crystal & symmetry & system & experiment & theory & volume [Å³/atom] \\
\hline
FrBrCl & C2/m & at 1 GPa & - & PBEsol & 38.4 \\
VCr3W2 & Amm2 & - & - & r²SCAN & 13.2 \\
Ga3AlSb3N & Pmm2 & - & - & HSE06 & 23.0 \\
tetragonal CsO$_{2}$ & - & - & volume = 24.55 Å³/atom (diffraction) & WC & 22.0 \\
cubic BaF$_{6}$Fr$_{2}$Sr & No. 225 & under biaxial strain of -2% in the (111) plane & - & HISS & 24.0 \\
tetragonal Au$_{2}$MoTi$_{5}$ & No. 115 & - & - & mBEEF & 16.0 \\
tetragonal AgRh$_{2}$Ru & No. 123 & - & - & mBEEF & 14.3 \\
monoclinic CuSSb & No. 12 & at 3 GPa & - & AM05 & 19.1 \\